| Formula | Space group | expt. | Functional | Volume [Å³/atom] |
|---|---|---|---|---|
| BNi$_6$Si$_2$ | P$\bar{6}$2m | volume = 10.38 Å³/atom (diffraction) | MACE-MPA-0 (machine-learned potential) | 10.3 |
| Au$_6$HfIn$_6$Zr$_3$ | I$\bar{4}$2m | - | PBE | 20.5 |
| niobium phosphide | I4$_1$md | - | SevenNet-0 (machine-learned potential) | 16.2 |
| HfNbC2 | P4/mmm | - | SevenNet-0 (machine-learned potential) | 11.9 |
| Al$_2$Ga$_2$InN$_6$Sc | Cm | - | r2SCAN | 12.2 |
| HfZrN2 | P-6m2 | - | PET-OMAD-S (machine-learned potential) | 11.5 |
| Sc2AlInSi4O14 | C2 | - | r2SCAN | 11.1 |
| InSb | Pmmn | InSb (F-43m): volume = 33.85 Å³/atom (diffraction) | LDA | 26.4 |
| wurtzite ZnO | P63mc | volume = 11.80 Å³/atom (diffraction) | PBE | 12.4 |
| RuNiCu2Al4 | Cmmm | - | PBE | 13.1 |
| MoO$_4$Si | Cmmm | - | PET-OMat-S (machine-learned potential) | 9.9 |
| BiLuO$_8$V$_2$ | I$\bar{4}$ | - | MACE-MPA-0 (machine-learned potential) | 12.5 |